## indium diiodide (InI2) (Pnna, orthorhombic)
r2SCAN+rVV10 results
calculated electronic band gap: 1.8 eV

## potassium hexafluorogermanate (K2GeF6) (P-3m1, trigonal)
HSE06 results
calculated electronic band gap: 8.6 eV

## K5CuSb2 (R-3m, rhombohedral)
HSEsol results
calculated electronic band gap: 1.4 eV

## orthorhombic ytterbium orthoaluminate
r2SCAN results
calculated electronic band gap: 0.8 eV
experiment: optical gap 5.0 eV (295 K, optical absorption edge)

## Li5CaEuBi3 (I4mm, tetragonal)
r2SCAN+rVV10 results
calculated electronic band gap: 0.2 eV

## MnNi6Ge6 (P6/mmm)
r2SCAN results
calculated electronic band gap: 0.0 eV

## KNO3 (R3m)
r2SCANh results
calculated electronic band gap: 4.7 eV

## Tl3PbBr5 (I4/mcm)
PBE results
calculated electronic band gap: 2.4 eV

## WICl3 (Immm, orthorhombic)
HSEsol results
calculated electronic band gap: 0.9 eV

## Cs2PdBr4 (Cmce)
HSE06 results
calculated electronic band gap: 1.8 eV

## Hf7Ir3 (P6_3mc, hexagonal)
r2SCAN results
calculated electronic band gap: 0.0 eV

## Cs2CrVCl6 (C2/m)
r2SCAN+U results
calculated electronic band gap: 1.5 eV